DFT results

formula & symmetry & case & method & remark & result & observed \\
\hline
14H-silicon carbide & - & -3.6% (0001) biaxial strain, out-of-plane dimension fixed & GFN1-xTB (tight binding) & - & strain-induced change in total energy 51.78 meV per atom; average in-plane stress (tensile positive) -21.96 GPa & - \\
MnFeCo₆ & #123 & (110) in-plane biaxial strain of -0.8% & SevenNet-0 (machine-learned potential) & - & cell volume per atom 10.8 Å3/atom & - \\
GaAl₂As₃ & #156 & uniaxially strained by +1.6% along [11̄00] & PBEsol & - & cell volume per atom 23.0 Å3/atom & - \\
ordered In₀.₅Ga₀.₅P₀.₅As₀.₅ & #156 & at a pressure of 1 GPa & HSE06+D3(BJ) & - & computed minimum direct energy gap 0.731 eV & - \\
ordered In₀.₂₅Ga₀.₇₅Se & #156 & - & r2SCAN & - & hole effective mass (harmonic mean over directions) 0.244 m0 & - \\
ZrSnS₄ & #115 & - & PBE & - & computed bandgap energy 0.00 eV & - \\
Bi₂ScAlO₆ & #123 & - & PBEsol & - & me* 0.16 m0 & - \\
MnFe₂Pt₄Ni₅ & #47 & under uniaxial strain of +2% in the [100] direction, other dimensions fixed & PBEsol & - & computed bandgap energy 0.00 eV & - \\
BaFe₂P₂ & #139 & - & PBEsol & - & lattice parameter along the a axis 3.774 Å; cell parameter along the c axis 12.07 Å; theoretical density 6.006 g/cm^3; avg. NN distance rNN 2.402 Å & a = 3.844 Å (single crystal, single-crystal X-ray diffraction) \\
Nb₂Ti₃N₅ & #139 & under uniaxial strain of +3% in the [100] direction, other dimensions fixed & r2SCAN & - & avg. NN distance rNN 2.136 Å; minimum distance from N to its nearest neighbors 2.084 Å; longest N bond length in the first coordination shell 2.192 Å & - \\
ordered Sn₀.₅Ge₀.₅Se₀.₂₅S₀.₂₅Te₀.₅ & #6 & (001) in-plane biaxial strain of -3% & rev-vdW-DF2 & doubtful & strain-induced change in total energy 13.07 meV per atom & - \\
TiTaNb₄N₆ & #156 & - & r2SCAN & - & cell volume per atom 10.8 Å3/atom & - \\
ordered CuGa₀.₅Al₀.₅Se₂ & #82 & under uniaxial strain of +3% in the [100] direction, other dimensions fixed & PBEsol & - & hole effective mass (harmonic mean over directions) 0.164 m0; strain-induced change in total energy 5.523 meV per atom; stress along the uniaxial loading direction (positive for tension) 2.789 GPa & - \\
ordered Sn₀.₂Ge₀.₄Si₀.₄ & #8 & +1.5% (001) biaxial strain, out-of-plane dimension fixed & r2SCAN & - & strain-induced change in total energy 5.431 meV per atom; average in-plane stress (tensile positive) 2.489 GPa & - \\
ordered MoS₀.₅Te₁.₅ & #156 & (0001) in-plane biaxial strain of +2% & rev-vdW-DF2 & - & lattice parameter along the a axis 3.507 Å; cell parameter along the c axis 13.45 Å; theoretical density 7.033 g/cm^3; avg. NN distance rNN 2.645 Å; minimum distance from Mo to its nearest neighbors 2.474 Å; longest Mo bond length in the first coordination shell 2.746 Å & - \\
TiNb₂N₃ & #71 & - & MACE-MPA-0 (machine-learned potential) & - & compression modulus 287 GPa & - \\
tin dioxide & #155 & - & MACE-MPA-0 (machine-learned potential) & - & cell volume per atom 26.8 Å3/atom & SnO2 (P42/mnm): volume 11.97 Å³/atom (diffraction) \\
full-Heusler MnCo₂Sb & - & - & rSCAN & - & net magnetic moment μ 1.50 μ_B/atom & - \\
TiGeO₄ & #216 & - & LDA & - & cell volume per atom 22.1 Å3/atom & - \\
MoS2 & - & sheet, -1% uniaxial strain along a shortest lattice vector & HSE06 & - & EA 4.12 eV & - \\
WSi₃O₈ & #5 & uniaxially strained by -1% along [001] & PET-OMAD-S (machine-learned potential) & - & cell volume per atom 16.2 Å3/atom & - \\
Ta₃Ge₂Si₄ & #5 & uniaxially strained by +2% along [100] & r2SCAN & - & mean density of states in a window of roughly ±0.2 eV centred on EF 0.334 states/eV per atom; strain-induced change in total energy 5.926 meV per atom; stress along the uniaxial loading direction (positive for tension) 6.182 GPa & - \\
ordered Cr₂S₁.₅Se₁.₅ & #146 & uniaxially strained by -0.8% along [0001] & SevenNet-l3i5 (machine-learned potential) & - & cell volume per atom 18.8 Å3/atom & - \\
TiMoS3 & P21/m & -2.25% biaxial strain in the (001) plane, other dimensions held & PBEsol & - & mean density of states in a window of roughly ±0.2 eV centred on EF 0.314 states/eV per atom; strain-induced change in total energy 13.51 meV per atom; average in-plane stress (tensile positive) -6.121 GPa & - \\
Al₆As₂PSb₃ & #8 & [100], [010] shear strain component = +2.25% & PBEsol & - & hole effective mass (harmonic mean over directions) 0.204 m0; strain-induced change in total energy 1.477 meV per atom; tangential stress 0.823 GPa & - \\
W₂MoSi₆ & #12 & (001) in-plane biaxial strain of -1.5% & PBE & - & longest Mo bond length in the first coordination shell 2.614 Å; (001) out-of-plane strain 0.737 % & - \\
MgAg₂In & #225 & - & PET-OMAD-S (machine-learned potential) & - & formation enthalpy -0.18 eV atom⁻¹ & - \\
Ba₅V₄AgO₁₅ & #166 & - & PBE+U & - & cell volume per atom 13.6 Å3/atom & - \\
1T-HfSe2 & P-3m1 & +0.75% biaxial strain in the (0001) plane & r²SCAN0 & - & computed minimum direct energy gap 2.983 eV & unstrained HfSe2 (1T, P-3m1): smallest direct gap 2.02 eV (reflectivity) \\
LiLaPbP₂ & #47 & - & MS2 & - & computed bandgap energy 0.00 eV & - \\
tungsten carbide & #186 & (0001) in-plane biaxial strain of +2.4% & LDA & - & cell volume per atom 11.9 Å3/atom & unstrained WC (P-6m2): volume 10.38 Å³/atom (300 K, diffraction) \\
TiPbPBr & - & sheet & PBEsol & - & electron work function 4.03 eV & - \\